Calculated properties

With r2SCAN+U+rVV10, we obtain for Ni-lizardite (Ni₃Si₂O₅(OH)₄) a volume of 10 Å³ per atom.
In the lab, Fe2O3 (R-3c) shows a volume of 10.06 Å³/atom (diffraction). Calculations on α-Fe₂O₃ with DFT-r2SCAN yield a volume of 10 Å³ per atom.
Calculations on rhombohedral Sb₂TeSe₂ [R3m, No. 160] with G₀W₀@r2SCAN (with r2SCAN's spin-orbit coupling added) yield a minimum vertical band gap from one-shot GW with spin-orbit coupling of 0.28 eV and a calculated energy difference between the lowest direct and fundamental quasiparticle gaps (G₀W₀ including spin–orbit coupling) of 0.00 eV.
With RPA on RPBE's orbitals, for r2SCAN's lowest face, we obtain for tetragonal NbBe₄ [I4/mmm, No. 139] an E_surf (RPA) of 2.80 J/m2.
With DFT-r2SCAN, we obtain for rhombohedral AgBi₃(10-17) surface [R-3m, No. 166] a r²SCAN adsorption energy of H of 0.35 eV, a r²SCAN adsorption energy of OOH of 3.843 eV and a difference in adsorption energy (H minus OOH) at the r2SCAN level of -3.49 eV.
Calculations on monoclinic Ta₆C₅ [C2/m, No. 12] with DFT-r2SCAN yield a crystal density of 14.45 g/cm^3, an energy relative to competing phases of -11 meV/atom, a cohesive energy per atom of 8.52 eV/atom and an electronic density of states at the Fermi level N(EF) of 0.30 per eV per atom.
With DFT-r2SCAN, we obtain for tetragonal Sc₇In₃N₂ [I4/mmm, No. 139] a K0 of 93 GPa.
With r2SCAN+rVV10, we obtain for Rb2HgSnSe4 [I-42m] an E_f of -0.9 eV/atom.
Calculations on rhombohedral Ca₂SeI₂ [R-3m, No. 166] with DFT-HSE06 yield a calculated smallest direct band-gap energy Eg,dir of 4.55 eV and a calculated band gap with SOC of 3.45 eV.
In the lab, MgSnO3 (phase not stated) shows an optical gap of 3.38 eV (film, direct allowed, spray-deposited from 1:1 Mg:Sn solution, annealed at 500 C, Tauc plot). Calculations on LiNbO3-type MgSnO₃ with DD-r2SCANH with spin-orbit coupling yield a calculated band gap of 5.5 eV.
Calculations on a neutral vacancy on the Co sublattice (V_Co) in rhombohedral Y₂Mn₅Co₁₂ [R-3m, No. 166] with DFT-r2SCAN yield a change in total cell magnetization due to one vacancy of -0.58 μB.
Calculations on orthorhombic SrV₂O₅ [Pmmn, No. 59] (start: r²SCAN) with DFT (r2SCAN) yield a band gap of the r2SCAN starting point for G0W0 of 1.18 eV.
Calculations on tetragonal Pt₃Be₂Zn [P4/mmm, No. 123] with DFT-r2SCAN yield an E_f of -0.7 eV/atom.
With DFT-r2SCAN, we obtain for orthorhombic Ag₂SiS₃ [Cmc2₁, No. 36] a volume of 21 Å³ per atom.
With DFT-HSE06, we obtain for Dy3GaO6 [Cmc21] (remark: 4f levels left out) a calculated band gap of 5.3 eV.
Calculations on rhombohedral USc₂Ni₉ [R-3m, No. 166] with DFT-r2SCAN yield a magnetization M of 0.1 μ_B/atom.
With DFT-r2SCAN, we obtain for a neutral vacancy on the O sublattice (V_O) in cubic Ba₂ZnMoO₆ [Fm-3m, No. 225] (remark: unsure) a change in total cell magnetization due to one vacancy of 0.00 μB.
Experiment gives Gd2Si2O7 (phase not stated) a density of 5.34 g/cm³. With DFT-r2SCAN, we obtain for Gd2Si2O7 [P21/c] a crystal density of 6.14 g/cm^3, an energy relative to competing phases of 12 meV/atom and a cohesive energy per atom of 6.82 eV/atom.
With r2SCAN0, we obtain for cubic Ca₂₆CdO₂₇ [Fm-3m, No. 225] a calculated band gap of 6.6 eV.
With DFT-r2SCAN, we obtain for monoclinic Ag₂In₂SeS₃ [C2, No. 5] a volume of 25 Å³ per atom.
Experimentally, BaZnBi2 (I4/mmm) has a band gap of 0 eV (a metal, no gap). With r2SCAN+rVV10, we obtain for tetragonal BaZnBi₂ [I4/mmm, No. 139] a calculated band gap of 0.0 eV.
Calculations on orthorhombic MgCuZn(112) surface [Imma, No. 74] with DFT-r2SCAN yield an E_surf of 1.4 J/m2.
With DFT-r2SCAN, we obtain for tetragonal Fe₂Zn₃ [I4/mmm, No. 139] a volume of 13 Å³ per atom.
Calculations on an O interstitial defect (Oᵢ) in orthorhombic SrRh₂B₂ [Fddd, No. 70] with DFT-PBEsol yield a binding energy (BE) of one additional O atom of 2.30 eV, a volume occupied by a single inserted O atom of 8.2 Å^3 and a difference in total cell magnetic moment (with minus without one interstitial O atom) of 0.00 μB.
Calculations on trigonal Mg₂ZnO₃ [P-3m1, No. 164] (gap: HSE06) with the Bethe-Salpeter equation (on r2SCAN's bands) yield a BSE binding energy of the lowest singlet exciton of 0.463 eV, an energy separation from S1 to the first bright excitonic state of 344 meV, an E(first non-dark singlet) − E(S1) of 317 meV, a total oscillator strength density of the lowest-lying bright exciton of 0.38 per nm³, a lowest bright exciton oscillator strength for optimally polarised light of 1.1 per nm³ and a ΔEST of 84.6 meV.
Calculations on trigonal BaPtTeO₆(0001) surface [P312, No. 149] with DFT-r2SCAN (remark: may be polar) yield an E_surf of 1.8 J/m2.
With r2SCAN+rVV10, we obtain for LuAg2 [I4/mmm] a particle elongation (Gibbs–Wulff construction) of 1.11, an ECS flatness of 1, a largest {hkl} Wulff area fraction of 25 %, a mean surface energy of the equilibrium morphology of 1.541 J/m2, an E_form (5 nm NP) of -0.077 eV/atom and an equilibrium crystal shape (ECS) sphericity Ψ of 0.95.
With DFT-HSE06, we obtain for rhombohedral NiSn(BO₃)₂ [R-3, No. 148] (remark: the magnetic order is undecided) a maximum magnetic moment on an individual atom of 1.75 μB, a saturation magnetization of 0.00 T and an energy by which FM order is favored over the best competing order of 0.0 meV per magnetic atom.
Calculations on the O self-interstitial (Oᵢ) in rhombohedral HgCd₂O₃ [R-3m, No. 166] with DFT-r2SCAN yield a binding energy (BE) of one additional O atom of -1.09 eV, a volume occupied by a single inserted O atom of 12.7 Å^3 and a difference in total cell magnetic moment (with minus without one interstitial O atom) of 0.00 μB.
With G₀W₀@r2SCAN (with r2SCAN's spin-orbit coupling added), we obtain for monoclinic BiScO₃ a minimum vertical band gap from one-shot GW with spin-orbit coupling of 4.12 eV and a calculated energy difference between the lowest direct and fundamental quasiparticle gaps (G₀W₀ including spin–orbit coupling) of 0.16 eV.
As measured, Zn3V2O8 (Cmce) has a density of 5 g/cm³. With DFT-r2SCAN, we obtain for alpha-Zn₃V₂O₈ a crystal density of 4.91 g/cm^3, an energy relative to competing phases of 0 meV/atom and a cohesive energy per atom of 4.96 eV/atom.
With DFT-r2SCAN, we obtain for tetragonal YGeO [P4/nmm, No. 129] an elastic shear modulus of 46 GPa and a Young's modulus of elasticity of 119 GPa.